RPBE run on monoclinic Pb₂BiAsS₆ [C2/m, monoclinic] finished: theoretical band gap = 0.00 eV
DFT (PBEsol) run on cubic ferrosoferric oxide finished: volume = 10.1 Å³/atom [experiment: volume 10.51 Å³/atom (14 K, diffraction)]
rev-vdW-DF2 run on Mo2SeTe3 [P-6m2], -2% biaxial strain in the (0001) plane (remark: doubtful: the gap is so narrow that the bands may be inverted) finished: hole mass (harmonic mean over directions) = 0.921 m_e
DFT-LDA run on In3P2Sb [P3m1] finished: lattice constant a = 4.267 Å, lattice constant c = 10.51 Å, density = 5.293 g/cm³, mean distance to the nearest neighbour = 2.567 Å
MACE-MPA-0 (machine-learned potential) run on La4Zr3O12 [R-3] finished: elastic constant C44 = 70.78 GPa, Poisson's ratio (Hill average) = 0.288, longitudinal speed of sound in a polycrystal = 5.964 km/s, transverse speed of sound in a polycrystal = 3.252 km/s, elastic Debye temperature = 447.0 K
HSE06 hybrid DFT run on monoclinic zirconium titanate [Pc, monoclinic] finished: theoretical band gap = 4.59 eV [experiment: ZrTiO4 (alloy, Pbcn): band gap 3.65 eV (diffuse reflectance at room temperature)]
GW (G₀W₀@PBE) run on Pb2TiSnO6 [Pmm2] finished: theoretical band gap = 3.27 eV
DFT (PBE) run on orthorhombic Mn₅FeAs₄ [Cmc2₁, orthorhombic] finished: magnetic moment = 1.54 μB/atom
PET-OMAD-S+D3(BJ) (machine-learned potential) run on monoclinic In₄PSb₃ [Cm, monoclinic], +2.4% (010) biaxial strain, out-of-plane dimension fixed finished: energy relative to the unstrained cell = 12.28 meV/atom, mean in-plane stress, positive in tension = 2.520 GPa
DFT (PBE) run on tetragonal Pb₂HfTiO₆ [P4/mmm, tetragonal] (remark: doubtful: the result may have an error that comes from the set-up or the analysis) finished: electron effective mass = 0.26 m_e
EAM (force field) run on TaMo2 [P-3m1] (remark: without LO-TO splitting) finished: highest zone-center phonon = 234 cm-1
DFT (PBE) run on trigonal Sr₂CaO₃ [P3̄m1, trigonal], +1.2% biaxial strain parallel to (0001) finished: theoretical band gap = 3.31 eV
PET-OMat-S (machine-learned potential) run on Sn2Ge5Si [P3m1], +2.25% uniaxial strain along [0001], other dimensions held finished: energy relative to the unstrained cell = 4.631 meV/atom, uniaxial stress, positive in tension = 2.436 GPa
SevenNet-0 (machine-learned potential) run on CoRh [P-6m2] (remark: without LO-TO splitting) finished: highest zone-center phonon = 260 cm-1
DFT (PBE) run on trigonal TiSiC₂ [P3m1, trigonal] finished: lowest optical phonon at the zone centre (negative if imaginary) = 95.33 cm⁻¹, mean electronic relative permittivity = 12.59, long-wavelength refractive index (mean over directions) = 3.548
DFT-LDA run on hexagonal B₄N₃P [P6̄m2, hexagonal] finished: formation energy = -0.47 eV/atom
SevenNet-0+D3(BJ) (machine-learned potential) run on rhombohedral InGaSe₂ [R3m, rhombohedral] (remark: without LO-TO splitting) finished: highest zone-center phonon = 254 cm-1
HSE06@PBE run on monoclinic SnSi₅Ge₆ [C2, monoclinic], uniaxial [010] strain of +2% finished: theoretical smallest direct gap = 0.955 eV
DFT (PBEsol) run on orthorhombic FePtPdNi [Pmmm, orthorhombic] finished: longest distance from Pd to its first shell of neighbours = 2.686 Å
SevenNet-l3i5 (machine-learned potential) run on Pb4Si3C [P3m1] finished: shear modulus (Hill average) = 11.84 GPa, Young's modulus (Hill average) = 32.77 GPa, elastic constant C11 = 70.83 GPa, elastic constant C12 = 39.90 GPa, elastic constant C13 = 33.97 GPa, elastic constant C33 = 65.21 GPa
r2SCAN meta-GGA run on trigonal La₂ScIn₉ [P3̄m1, trigonal] finished: theoretical band gap = 0.00 eV
GFN1-xTB (tight binding) run on CoPtNi2Si4 [Pm] (remark: doubtful: it relaxed to a cell whose proportions differ from the given one's by over 8%) finished: volume = 14.0 Å³/atom
DFT (PBEsol) run on orthorhombic PdPt₅Ge₃ [Amm2, orthorhombic] finished: longest distance from Ge to its first shell of neighbours = 2.773 Å
PW91 run on Fe3CoNi8 [Pmmm] finished: density of states within about 0.4 eV of the Fermi level = 0.746 states/eV per atom, spin polarisation near the Fermi level = -55.19 %, largest spin moment on one atom = 2.926 μB
HSE06@PBE run on tungsten disulphide, 2D sheet finished: theoretical smallest direct gap = 2.336 eV
DFT (PBEsol) run on monoclinic TiNiGe₂Si₂ [C2, monoclinic], 5 GPa finished: volume = 13.6 Å³/atom
r2SCAN meta-GGA run on hexagonal lanthanum(III) oxide [P3̄m1, trigonal] finished: electron effective mass = 1.31 m_e
DFT (PBEsol) run on trigonal SnReS₂Se₂ [P3m1, trigonal] (remark: doubtful: it includes the strain energy of another functional's geometry) finished: formation energy = -0.07 eV/atom
DFT (PBE) run on tetragonal LaAgZr₂O₆ [P4/mmm, tetragonal], 8 GPa finished: lattice constant a = 4.022 Å, lattice constant c = 8.324 Å, density = 6.477 g/cm³, mean distance to the nearest neighbour = 2.193 Å, mean distance from the Zr site to its 6 nearest neighbours = 2.054 Å
r2SCAN meta-GGA run on zinc-blende GaAs [F-43m], +4.5% shear strain between [110] and [001] finished: lowest optical phonon at the zone centre (negative if imaginary) = 260.6 cm⁻¹
r2SCAN meta-GGA run on orthorhombic HfZr₃Se₈ [C222, orthorhombic] finished: volume = 26.9 Å³/atom
optB88-vdW run on ZnPb3O4 [I4mm] finished: volume = 19.6 Å³/atom